Calculated properties

| crystal | symmetry | system | theory | volume per atom [Å^3/atom] | expt. |
|---|---|---|---|---|---|
| tetragonal Ag2HgZrTe4 | I-42m, #121 | - | N12 | 33.4 | - |
| tetragonal Ba2BeN2 | I4/mmm, #139 | -0.75% uniaxial strain parallel to [100] | PBEsol+D3(BJ) | 19.1 | - |
| hexagonal TiAg2 | P6/mmm, #191 | - | LDA | 15.9 | - |
| HfNbInC | P-3m1 | - | optB88-vdW | 16.8 | - |
| cubic Ta3CrRu4 | Im-3m, #229 | - | PET-OMat-S (machine-learned potential) | 15.5 | - |
| WC-type ZrSe | - | - | r2SCAN | 20.1 | - |
| Ti2Ta3WC3 | P3m1 | - | rev-vdW-DF2 | 13.2 | - |
| orthorhombic CaPdCu | Imma, #74 | - | r2SCAN+rVV10+SOC | 17.4 | - |
| WSi | P4/nmm | - | LDA | 13.7 | - |
| rhombohedral GaAlN2 | R-3m, #166 | - | MACE-MPA-0 (machine-learned potential) | 9.1 | - |
| Hf4PbGeAs6 | I-42m | - | HISS | 19.5 | - |
| Mg7Zn | Fm-3m | - | r2SCAN | 21.4 | - |
| rhombohedral LiSrP | R-3m, #166 | - | PBEsol | 26.2 | - |
| monoclinic Sc2AlGaN4 | C2/m, #12 | (001) plane strained biaxially by +2.4% | LDA | 10.1 | - |
| Ta2V3Mn | R-3m | - | PET-OMat-S (machine-learned potential) | 14.7 | - |
| Cu6GaGe | P-6m2 | - | SevenNet-0 (machine-learned potential) | 12.7 | - |
| tetragonal Au5Ag | P4/mmm, #123 | - | r2SCAN | 17.5 | - |
| tetragonal Fe2B | - | under 16 GPa | HSE03 | 8.8 | Fe2B (I4/mcm) at ambient pressure: volume = 9.24 Å³/atom (diffraction) |
| orthorhombic NiAu2CuSn2 | Immm, #71 | - | r2SCAN | 17.6 | - |
| YCdCu | I4mm | - | r2SCAN | 20.7 | - |
| hexagonal Hf2S | P6_3/mmc, #194 | - | PET-OMAD-S (machine-learned potential) | 18.9 | - |
| orthorhombic Ti3Sn | - | - | HSE06 | 17.6 | - |
| cubic perovskite SrSiO3 | - | under 10 GPa | SG4 | 9.4 | SrSiO3 (C2/c) at ambient pressure: volume = 14.92 Å³/atom (293 K, diffraction) |
| trigonal CaLi2As2 | P-3m1, #164 | - | r2SCAN | 21.2 | - |